Computed values

## BeGeN2 [Pna2_1, orthorhombic]
HSE06 with spin-orbit coupling where it matters, over all directions results
CBM effective mass: 0.38 m0

## LaY3Hf2Ta2N10 [P1, triclinic]
r²SCAN results
cell volume per atom: 13 Å3/atom

## HgCd2O3 [R-3m, rhombohedral]
r²SCAN results
net magnetic moment μ: 0.0 Bohr magnetons per atom

## KBiO3 [R-3]
HSEsol results
calculated energy gap: 2.9 eV
measured: KBiO3 (phase not stated): band gap = 2.04 eV

## NaPaO3 [R-3]
HSE results
calculated energy gap: 5.2 eV

## InAl2N3 [Cmc2_1, orthorhombic]
r²SCAN+rVV10 results
net magnetic moment μ: 0.0 Bohr magnetons per atom

## Os4ZnGa6Si [P2, monoclinic]
r²SCAN results
volumetric mass density: 12.69 g/cm3
formation energy with respect to competing phases: 78 meV/atom
cohesive energy per atom: 4.83 eV/atom

## BaP10 [Cmc21]
r²SCAN results
volumetric mass density: 2.94 g/cm3
formation energy with respect to competing phases: -9 meV/atom
cohesive energy per atom: 3.61 eV/atom

## ordered Rb2Se0.5S2.5 [Pmc2_1, orthorhombic]
HSE results
calculated direct gap Eg^dir: 2.26 eV

## TlTiTaO6 [P21/c]
r²SCAN+U results
modulus of elasticity in shear: 63 GPa
Young modulus: 168 GPa

## TiTa3Si2 [Cmmm], (131) surface
r²SCAN results
work function: 4.3 eV

## Li2Be2O3 [P43212]
HSE results
calculated direct gap Eg^dir: 7.70 eV

## Mg2Pt3O8 [R-3m, rhombohedral]
HSE results
calculated direct gap Eg^dir: 3.57 eV

## MoTeO6 [P2/c]
r²SCAN+U results
E_f(V_O) at the surface: 2.15 eV

## (211)-oriented SrLaRu2O6 surface [Pmn2_1, orthorhombic]
r²SCAN results
specific surface energy: 1.4 J/m^2

## Ti3Te2O12 [R-3], (11-20) surface
r²SCAN results
valence band maximum below the vacuum level: 5.8 eV

## CrTi23O48 [Cm, monoclinic]
r²SCAN results
remark: the magnetic order is undecided
maximum atomic magnetic moment μ_max: 1.53 μB
Js: 0.03 T
magnetic energy difference ΔE = E_other − EFM (lowest-energy other order): 0.0 meV per magnetic atom

## Mn4BBi2 [I4/m, tetragonal]
r²SCAN results
cell volume per atom: 18 Å3/atom

## La2Cu2Ti3O10 [Cmce, orthorhombic]
HSE results
calculated energy gap: 2.0 eV

## Li2CuI3 [Cmc21]
r²SCAN results
incompressibility: 21 GPa

## Li3Hf2ZrIr3Si3 [P3m1, trigonal]
r²SCAN results
calculated direct gap Eg^dir: 2.12 eV

## TlInSe2 [I-42d]
DD-r²SCANH with spin-orbit coupling results
DD-r2SCANH minimum direct gap minus fundamental gap: 0.21 eV

## ordered W4Cd0.5Zn0.5 [C2/m, monoclinic]
r²SCAN results
E_f: 0.1 eV/atom

## GdScTeO6 [P321, trigonal]
r²SCAN results
modulus of elasticity in shear: 51 GPa
Young modulus: 137 GPa

## Pt3Be [Pm-3m]
r²SCAN results
volumetric mass density: 17.79 g/cm3
formation energy with respect to competing phases: 169 meV/atom
cohesive energy per atom: 5.48 eV/atom
DOS at the Fermi level: 0.71 per eV per atom

## LaOBr [I4/mmm, tetragonal]
r²SCAN results
net magnetic moment μ: 0.0 Bohr magnetons per atom

## Pd [Fm-3m, cubic]
r²SCAN results
cell volume per atom: 15 Å3/atom
measured: volume = 14.71 Å³/atom (diffraction)

## (100)-oriented V3Ni6Al surface [P2_1/m, monoclinic]
r²SCAN results
work function: 4.2 eV

## MnFe2B3 [Pmma, orthorhombic]
r²SCAN results
calculated energy gap: 0.0 eV

## K2Ni2Ti2O7 [P-31m], neutral O vacancy
r²SCAN+U results
change in net spin moment caused by a single vacancy: 0.00 μB

## Ag2HgSiSe3S [Cm, monoclinic]
r²SCAN+rVV10 results
calculated energy gap: 0.6 eV

## Cs3Na2SnP3 [Cmce]
r²SCAN+rVV10 results
volumetric mass density: 3.91 g/cm3
formation energy with respect to competing phases: -47 meV/atom
cohesive energy per atom: 2.65 eV/atom